V4TeSe in Imma, No. 74 / rVV10 / DOS within ~0.4 eV of E_F: 0.880 states/eV per atom / frequency of the highest optical mode at Γ in the computed cell: 311.6 cm⁻¹ / excess enthalpy over a mechanical mixture of P4/nmm V2Se and P4/nmm V2Te: -1.801 meV atom⁻¹
Pd4AuIn in C2/m, No. 12, at 6 GPa / vdW-DF-cx / DOS within ~0.2 eV of E_F: 0.470 states/eV per atom
Sb2SnSe5 in P1, No. 1 / r2SCAN+D3(BJ) / a: 6.546 angstrom / unit-cell edge length b: 6.846 angstrom / c: 7.013 angstrom / theoretical density: 4.705 g/cm3 / average nearest-neighbor distance ⟨d_NN⟩: 2.561 angstrom / minimum first-shell coordination distance d_min of Sn: 2.545 angstrom
SnSb2Te4 in R-3m, No. 166 / DFT (LDA) / calculated E_g^dir: 0.155 eV
BaFeO3 in Pm-3m, -0.75% biaxial strain in the (001) plane / DFT-PBEsol / magnetization M: 0.69 μB/atom [experiment: unstrained BaFeO3 (cubic perovskite, Pm-3m): saturation moment per atom 0.7 μB (powder, in a saturating field, magnetisation)]
NaAgF2 in P21/m / PET-MAD-S 1.6 (machine-learned potential) / compression modulus: 63 GPa
Ba2Mg3In in R-3m, No. 166, on the lattice of Ba2Mg3Al / DFT-r2SCAN (remark: without LO-TO splitting) / highest Γ-point phonon frequency: 227 cm⁻¹
HfZr3Ta4N4 in I4mm / DFT-PBEsol / compression modulus: 233 GPa
Co4Sb3AsS4 in P1, No. 1 / DFT-PBEsol / atomic volume: 15.5 Å³ per atom
Ca2Zn2Al in Immm, No. 71 / MS2 / DOS within ~0.2 eV of E_F: 0.440 states/eV per atom
Al4NAs2Sb in I-4, No. 82 / DFT-HSE06 / calculated E_g^dir: 0.819 eV
YTaN2 in P63/mmc, No. 194 / DFT-r2SCAN / atomic volume: 12.1 Å³ per atom
defect stannite ZnIn2Se4 in I-42m / DFT-HSE06 / calculated E_g^dir: 1.802 eV [experiment: ZnIn2Se4 (I-42m): band gap 1.82 eV (film, 293 K, optical absorption)]
LiLa2AuO2Se2 in P-4m2, No. 115 / r2SCAN+D3(BJ)-ATM / calculated bandgap energy: 1.64 eV
TaNb5N6 in R32 / SevenNet-l3i5 (machine-learned potential) / atomic volume: 11.1 Å³ per atom
Ir2Si in Fm-3m, No. 225 / DFT-HSE06 / compression modulus: 283 GPa
Ba5Se4Te in Immm, No. 71 / GW (G0W0 from HSE06) / calculated bandgap energy: 3.12 eV
MgO2 in Pa-3, +3% uniaxial strain along [001] / AM05 (remark: without LO-TO splitting) / highest Γ-point phonon frequency: 906 cm⁻¹
Ca2CdIBr5 in Cm / rVV10 / atomic volume: 32.6 Å³ per atom
HfReSi in P-62m / DFT-PBEsol / ΔE_f: -0.82 eV atom⁻¹
Ti3TaAl2C2 in P3m1, No. 156, on the lattice of Ti3TaIn2C2 / OFR2 / DOS within ~0.2 eV of E_F: 0.382 states/eV per atom
Ca4PBiBrCl in P2/m / DFT-PBEsol (remark: doubtful: the cell and its end members may not have kept one structure) / excess enthalpy over a mechanical mixture of P2/m Ca4PBiBr2 and P2/m Ca4PBiCl2: 10.99 meV atom⁻¹
cubic perovskite CaFeO3 in Pm-3m / PET-OMat-S (machine-learned potential) (remark: without LO-TO splitting) / highest Γ-point phonon frequency: 597 cm⁻¹
SnGe2Si5 in Pmm2, No. 25, -3.6% biaxial strain in the (100) plane / DFT-r2SCAN / frequency of the lowest Γ-point optical mode (negative values denote imaginary frequencies): 71.32 cm⁻¹
CaFe2O4-type strontium indate, +1.2% uniaxial strain along [001] / DFT-HSE06 / calculated bandgap energy: 3.48 eV [experiment: unstrained SrIn2O4 (tunnel structure, Pnma): band gap 3.6 eV]
La2CuGe in Fm-3m, No. 225 / DFT-HSE06 / compression modulus: 60 GPa
Rb2LiScF6 in Fm-3m, No. 225 / DFT-HSE06 / calculated E_g^dir: 9.353 eV
Na2MgSiTe4 in I-4, No. 82 / DFT-PBEsol (remark: doubtful: the cell is unstable against strain in DFT) / single-crystal elastic constant C11: 42.75 GPa / single-crystal elastic constant C12: 17.94 GPa / single-crystal elastic constant C13: 18.68 GPa / single-crystal elastic constant C33: 14.11 GPa / single-crystal elastic constant C44: 8.16 GPa
ScAl3N4 in P3m1, No. 156 / SevenNet-l3i5 (machine-learned potential) / atomic volume: 11.6 Å³ per atom
LiBeSb in P4/nmm / DFT (LDA) / calculated bandgap energy: 0.00 eV
TiNb5Fe4Pd2 in I4/mmm, No. 139 / DFT-r2SCAN / DOS within ~0.4 eV of E_F: 0.710 states/eV per atom / frequency of the highest optical mode at Γ in the computed cell: 339.1 cm⁻¹
LaGdGa2Al6 in Amm2, No. 38 / PET-OMat-S (machine-learned potential) / ΔE_f: -0.39 eV atom⁻¹